According to r2SCAN+D3, BaLa$_2$In$_2$Se$_7$ in #55 has a V/N of 27.5 Å^3/atom.
According to vdW-DF-cx, 9R-BaRuO$_3$ in #166 has a V/N of 13.5 Å^3/atom. Measurements on it find a volume of 13.78 Å³/atom (diffraction).
At the SCAN level, monoclinic MoO$_2$ shows a V/N of 10.9 Å^3/atom. Measurements on it find a volume of 10.96 Å³/atom (diffraction).
At the BLYP level, chalcopyrite ZnSiP$_2$ shows a V/N of 20.3 Å^3/atom.
According to revTPSS, K3Nb2AsSe11 in Cc has a V/N of 28.6 Å^3/atom. In experiments on it, the volume is 27.76 Å³/atom (diffraction).
At the BLYP level, double perovskite Ba$_2$YbTaO$_6$ shows a V/N of 15.7 Å^3/atom. In the lab, it shows a volume of 14.77 Å³/atom (diffraction).
At the r2SCAN+rVV10 level, LiIO3 in P63 shows a V/N of 12.9 Å^3/atom. Experimentally, LiIO3 (P63) has a volume of 13.44 Å³/atom (diffraction).
According to PBE+D3, C14 ZrAl$_2$ in #194 has a V/N of 17.1 Å^3/atom.
According to HSE, 2H-MoSe$_2$ has a V/N of 22.7 Å^3/atom.
At the revPBE level, Rh2TiSn in I4/mmm shows a V/N of 16.1 Å^3/atom.
According to revTPSS, B1 KI has a V/N of 46.0 Å^3/atom. In experiments on it, the volume is 44.09 Å³/atom (diffraction).
At the PBE0 level, Ni$_3$TeO$_6$ in #146 shows a V/N of 10.4 Å^3/atom. Experimentally, it has a volume of 10.34 Å³/atom (diffraction).